{"compound": "2H-BaCoO3", "method": "DFT (r2SCAN)", "current spin polarization along the optimal direction [%]": 0.0, "maximum altermagnetic spin splitting [eV]": 0.00, "average altermagnetic spin splitting [eV]": 0.000, "stabilization energy of the best altermagnetic state over the best non-altermagnetic state [meV per magnetic atom]": -200.9}
{"compound": "tetragonal Mg4Ni2TiO8 (magnesium nickel titanium oxide)", "space_group": "I4/mmm", "method": "r2SCAN+U", "calculated Eg^dir [eV]": 3.71}
{"compound": "trigonal Al2Cs2O7Sb2", "space_group": "P-3m1", "method": "DFT (r2SCAN)", "compression modulus [GPa]": 46}
{"compound": "tetragonal AsBiO4", "space_group": "I41/amd", "method": "r2SCAN+rVV10", "mean atomic volume [Å³/atom]": 14.1, "expt.": "AsBiO4 (P21/c): volume = 13.35 Å³/atom (diffraction)"}
{"compound": "trigonal Li2HfF6 (lithium hafnium fluoride)", "space_group": "P-31m", "method": "hybrid DFT (HSE06)", "net magnetic moment μ [μB/atom]": 0.00}
{"compound": "orthorhombic Pb2MnF6 (lead manganese fluoride)", "space_group": "Fmm2", "method": "r2SCAN+U", "ΔHf [eV per atom]": -2.67}
{"compound": "tetragonal SmScSb (samarium scandium antimonide)", "space_group": "I4/mmm", "method": "DFT (r2SCAN)", "remark": "4f moments left out; the magnetic order is undecided", "net magnetic moment μ [μB/atom]": 0.49}
{"compound": "tetragonal HfVC (hafnium vanadium carbide)", "space_group": "P4/nmm", "method": "DFT (r2SCAN)", "compression modulus [GPa]": 198}